First-principles data

compound  space group  case  functional  remark  result  experiment
PtNbHfS6  P3m1, no. 156  -  BEEF-vdW  -  density of states within about 0.2 eV of the Fermi level 0.277 states/eV per atom  -
In4Bi3Sb  P-43m  -  r²SCAN  -  volume 37.7 Å³/atom  -
Cu5Ge  Cmmm  -  SevenNet-0 (machine-learned potential)  without LO-TO splitting  highest zone-center phonon 205 cm-1  -
AgSr2LiO4  P4/mmm, no. 123  -  r²SCAN  doubtful: two programs disagree under PBEsol  hole mass (harmonic mean over directions) 1.032 m_e  -
BSi2P  I-42d, no. 122  at 2 GPa  vdW-DF3-opt1  -  calculated smallest direct gap 0.309 eV  -
CoSi2  I4/mcm  -  PET-OMat-S (machine-learned potential)  -  volume 12.2 Å³/atom  CoSi2 (Fm-3m): volume 12.87 Å³/atom (diffraction)
RuTi2Mg3  P4/mmm, no. 123  in the Mg3Sc2Ru lattice  r²SCAN  -  density of states within about 0.2 eV of the Fermi level 0.989 states/eV per atom; Drude plasma energy (mean over directions) 2.928 eV; Drude plasma energy (in the basal plane) 3.196 eV; Drude plasma energy (along c) 2.300 eV; resistivity times mean free path, ρλ (mean over directions) 17.91 10⁻¹⁶ Ω m²; resistivity times mean free path, ρλ (in the basal plane) 15.41 10⁻¹⁶ Ω m²  -
GaW2C  P6_3/mmc, no. 194  at 3 GPa  AM05  -  density of states within about 0.2 eV of the Fermi level 0.511 states/eV per atom  -
LiC2O2  C2/m, no. 12  ε_biax = +2% in the (010) plane, all other strains zero  MS2  -  calculated smallest direct gap 3.107 eV  -
Ag5Ti  P4/mmm, no. 123  in the HfAg5 lattice  LDA  -  density of states within about 0.2 eV of the Fermi level 0.717 states/eV per atom; largest spin moment on one atom 0.000 μB  -
Cr3Si-type Nb3Sb  -  (110) plane strained biaxially by +2.4%  GGA-PBEsol  -  density of states within about 0.2 eV of the Fermi level 0.594 states/eV per atom; energy relative to the unstrained cell 19.10 meV/atom; mean in-plane stress, positive in tension 6.874 GPa  -
Kr  Pm-3n, no. 223  -  rVV10  -  volume 44.8 Å³/atom  -
Ag4SiGeSe2S4  Cm, no. 8  -  vdW-DF3-opt1  -  density of states within about 0.4 eV of the Fermi level 0.101 states/eV per atom  -
GeInSbSe  P3m1, no. 156  -  B3PW91  -  calculated smallest direct gap 1.079 eV  -
MgCaRb2F6  Fm-3m, no. 225  at 1.5 GPa  HISS  -  calculated band gap 10.52 eV  -
Cu3VO3Te  R3m  -  HSE  -  density 4.821 g/cm³; mean distance to the nearest neighbour 1.937 Å; lattice constant a 7.926 Å; lattice constant c 7.924 Å; mean distance from the O site to its 4 nearest neighbours 2.047 Å  -